When ZnO (temperature: 300) is calculated with r²SCAN, the lattice thermal conductivity in its best direction at 300 K by the Boltzmann equation in r2SCAN is 53.01 W/(m K), the mean lattice thermal conductivity with one isotope of each element at 300 K by the Boltzmann equation in r2SCAN is 53.08 W/(m K), the share of the heat-carrying phonons' scattering that is by four-phonon collisions at 300 K by the Boltzmann equation in r2SCAN is 14.6 %, the free path beyond which half of the heat is carried at 300 K by the Boltzmann equation in r2SCAN is 120.6 nm, the lattice thermal conductivity along a at 300 K by the Boltzmann equation in r2SCAN is 45.41 W/(m K) and the lattice thermal conductivity along b at 300 K by the Boltzmann equation in r2SCAN is 45.41 W/(m K). Measurements on it find a thermal conductivity of 42 W/(m K) (in the basal plane, 295 K, time-domain thermoreflectance). We ran r²SCAN on hexagonal CuBe3AlO5 (#186) and found that its lattice thermal conductivity in its best direction at 300 K by the Boltzmann equation in r2SCAN is 109.53 W/(m K) and its ratio of the lattice thermal conductivity to the linear expansion at 300 K in r2SCAN is 17.08 MW/m.